With HSE06, we obtain for Fr₂NaAlCl₆ in Fm3̄m, No. 225 a formation energy from the elements of -1.92 eV per atom. With rMS-RPBEl, we obtain for a neutral Ga vacancy in Mg4Au3Ga in P4/mmm (32-atom cell) a density of states N(E) averaged over approximately EF ± 0.4 eV of 0.270 states/eV per atom. Calculations on Ga substituting for Si in Pt5AgSi in P4/mmm (1 in 4) with optB86b-vdW yield a density of states N(E) averaged over approximately EF ± 0.4 eV of 0.754 states/eV per atom. With PBEsol, we obtain for GdTl₉Te₆ in I4/m, No. 87 a unit cell dimension a of 8.782 Å and a c lattice constant of 13.02 Å. Experimentally, it has a = 8.87, c = 13.066 Å (295 K, powder X-ray diffraction). With r2SCAN, we obtain for TaNb₂C₂ in R3̄m, No. 166 a density of states N(E) averaged over approximately EF ± 0.2 eV of 0.341 states/eV per atom. With HSEsol, we obtain for a B dopant on a C site in Ta₂Mo₂CN in P3̄m1, No. 164 (on 1 of 4 sublattice sites) a density of states N(E) averaged over approximately EF ± 0.4 eV of 0.411 states/eV per atom. With r2SCAN, we obtain for the (110) CsPSSe₂ surface in Immm, No. 71 (film thickness 22.7 Å) an ionization potential of 5.03 eV. Calculations on Hf₃Ge₂ in P4/mbm, No. 127 with HSE03 yield a density of states N(E) averaged over approximately EF ± 0.4 eV of 0.545 states/eV per atom.